Calculated properties

Crystal & Symmetry & Case & Method & V/N [A^3/atom] & experimental value \\
\hline
ScGa2AlN4 & Cmmm & - & r²SCAN & 9.6 & - \\
LaNi2P2 & I4/mmm & - & PET-OMAD-S (machine-learned potential) & 14.9 & volume = 15.47 Å³/atom (diffraction) \\
Ga1 N1 & - & under uniaxial strain of -3% in the [0001] direction & Stillinger-Weber (force field) & 11.3 & unstrained Ga1 N1 (P63mc): volume = 11.52 Å³/atom (diffraction) \\
rock-salt RbBr & Fm-3m & at 1.5 GPa & GGA-PBEsol & 36.8 & RbBr (Fm-3m) at ambient pressure: volume = 40.65 Å³/atom (diffraction) \\
C1 N1 Ti2 & R-3m & - & AM05 & 9.6 & - \\
Be7 Mg1 & P-6m2 & - & GGA-PBEsol & 9.6 & - \\
Al4 Co3 Os1 & Im-3m & - & LDA & 11.7 & - \\
wurtzite BP & P63mc & +0.8% biaxial strain parallel to (11-20) & GFN1-xTB (tight binding) & 12.1 & unstrained BP (F-43m): volume = 11.77 Å³/atom (diffraction) \\
Al1 Ge1 La1 & I41md & +1.2% biaxial strain parallel to (001) & PET-OMAD-S (machine-learned potential) & 23.3 & unstrained Al1 Ge1 La1 (I41md): volume = 23.23 Å³/atom (diffraction) \\
cubic Li2S & - & at 6 GPa & PET-OMAD-S (machine-learned potential) & 13.4 & Li2S (Fm-3m) at ambient pressure: volume = 15.62 Å³/atom (diffraction) \\
rock-salt TiN & Fm-3m & -0.5% biaxial strain in the (110) plane & MEAM (force field) & 9.5 & unstrained TiN (Fm-3m): volume = 9.49 Å³/atom (diffraction) \\
anatase (TiO2) & - & - & GGA-PBEsol & 11.3 & volume = 11.36 Å³/atom (diffraction) \\
B2 YAu & Pm-3m & - & RPBE & 24.1 & volume = 22.54 Å³/atom (diffraction) \\
cubic Cs2AgBiBr6 & - & - & GGA-PBEsol & 35.0 & - \\
Au1 Cs1 & Pm-3m & under uniaxial strain of -2.4% in the [001] direction & GGA-PBEsol & 35.9 & unstrained Au1 Cs1 (Pm-3m): volume = 38.60 Å³/atom (293 K, diffraction) \\
rutile SnO2 & P42/mnm & - & revPBE+D3 & 12.8 & volume = 11.91 Å³/atom (diffraction) \\
AlB2-type TiB2 & P6/mmm & - & r²SCAN & 8.5 & volume = 8.59 Å³/atom (diffraction) \\
AuIn2 & Fm-3m & - & PBE+D3(BJ) & 23.8 & volume = 22.91 Å³/atom (diffraction) \\
CsCl-type RuSi & Pm-3m & - & optB88-vdW & 12.9 & - \\
Nowotny–Juza LiCdAs & - & - & GGA-PBEsol & 20.2 & - \\
scheelite-type PbWO4 & - & - & GGA-PBEsol & 14.8 & volume = 15.04 Å³/atom (290 K, diffraction) \\
Ti2TaNbC4 & P4/mmm & - & r²SCAN & 10.7 & - \\
Zr2RuN & P63/mmc & - & GGA-PBEsol & 14.8 & - \\
As1 Pt1 Y1 & F-43m & - & PET-OMAD-S (machine-learned potential) & 21.3 & - \\